First-principles data

formula	space group	case	expt.	theory	result
Cd2OTe	#122	-	-	DFT-HSE06	calculated least direct gap 0.61 eV
ThOS	P4/nmm	-	bulk modulus 201 GPa	DFT-r2SCAN	bulk modulus 143 GPa
olivine-type ScLiSiO4	-	-	-	DFT-HSE06	calculated least direct gap 6.69 eV
AgCu2PS4	I-42m	-	-	DFT-r2SCAN	formation energy -0.34 eV/atom
ZrNF	#14	-	-	DFT-r2SCAN	electronic permittivity by r2SCAN 5.58
Bi2Ti4O11	C2/m	(010) surface	-	DFT-r2SCAN	surface energy 0.77 J/m2
AlInO3	#194	-	-	a calculation of effective masses (r2SCAN on HSE06's structure, without spin-orbit coupling)	holes' distance to the next band at their edge 0.52 eV
Nb2MgBa3O9	#164	-	-	DFT-r2SCAN	shear modulus 88 GPa; Young's modulus 218 GPa
IrSb2	#14	-	-	r2SCAN+rVV10	mean linear thermal expansion at 300 K in the full quasi-harmonic approximation by r2SCAN 6.4 10⁻⁶/K; share of the positive part of the expansion at 300 K that modes with a negative Grüneisen parameter cancel, by r2SCAN 0.00 %
LaOS	Cmce	-	band gap 2.56 eV (powder, diffuse reflectance)	DFT-HSE06	calculated band gap 2.50 eV
Zr2HfN4	#62	-	-	r2SCAN+rVV10	calculated band gap 1.36 eV
Ni3PtSi4	P21/m	(011) surface, no spin	-	DFT-r2SCAN	surface energy 1.75 J/m2